Calculated properties

DFT (PBEsol) predicts that Cu3Sn (space group Pm-3m) has a cell volume per atom of 13.8 Å³/atom. As measured, Cu3Sn (Cmcm) has a volume of 14.29 Å³/atom (293 K, diffraction).